First-principles data

compound; space group; system; measured; functional; remark; result
PtSi4C4Sn; P3m1, No. 156; +1.5% biaxial strain in (11-20), no Poisson relaxation; -; MS2; -; calculated band gap 0.0 eV
Ti5Ni3; P4/mmm, No. 123; at the lattice parameters of Ti5Ir3; -; r²SCAN; -; "mean distance to the nearest neighbour 2.649 Å; mean distance from the Ni site to its 8 nearest neighbours 2.657 Å"
NaLi3HfS4; P-43m, No. 215; -; -; r²SCAN; -; "hole mass (harmonic mean over directions) 1.975 m_e; highest zone-centre vibration of the computed cell 441.4 cm⁻¹"
rhombohedral NiF3; R-3c; -; -; r²SCAN; -; volume 11 Å³/atom
CdZn7O8; P3m1; -; -; HSE; -; calculated band gap 1.7 eV
CaIn2SnO6; R3, No. 146; -; -; GGA-PBEsol; -; lowest optical phonon at the zone centre (negative if imaginary) 130.0 cm⁻¹
HfRuI6; P-31m; +0.75% biaxial strain in the (0001) plane; -; rVV10; -; "energy relative to the unstrained cell 0.380 meV/atom; mean in-plane stress, positive in tension 0.222 GPa"
Zr3TaC; Pm-3m, No. 221; -; -; HSE; -; volume 19 Å³/atom
BaSrAlGa3O8; P3, No. 143; -; -; r²SCAN; -; static dielectric constant 22
Cs2P2SO5; Imm2; -; -; HSE; -; calculated band gap 5.6 eV
La2Zn2AsSbO2; P4mm, No. 99; -; -; HSE; -; lowest optical phonon at the zone centre (negative if imaginary) 55.98 cm⁻¹
manganese disulphide (MnS2); R-3m, No. 166; -; MnS2 (pyrite, Pa-3): highest zone-centre phonon 480 cm⁻¹ (powder, Raman scattering in diamond anvil cell); vdW-DF-cx; without LO-TO splitting; highest zone-center phonon 357 cm-1
ordered Ga0.5Al0.5N; R-3m, No. 166; uniaxial [0001] strain of +1.5%; -; r²SCAN; -; calculated band gap 2.5 eV
Zn2SnSiAs4; I-42m; -; -; r²SCAN; without LO-TO splitting; highest zone-center phonon 407 cm-1
Sc2ZnIn; Fm-3m, No. 225; -; -; r²SCAN; -; "density of states within about 0.2 eV of the Fermi level 0.710 states/eV per atom; mean Fermi velocity 3.048 10⁵ m/s; Drude plasma energy (mean over directions) 3.199 eV; resistivity times mean free path, ρλ (mean over directions) 17.12 10⁻¹⁶ Ω m²"
LaTeBr; P4/nmm, No. 129; at the lattice parameters of LaTeCl; -; GW (G₀W₀@HSE06); -; calculated smallest direct gap 1.051 eV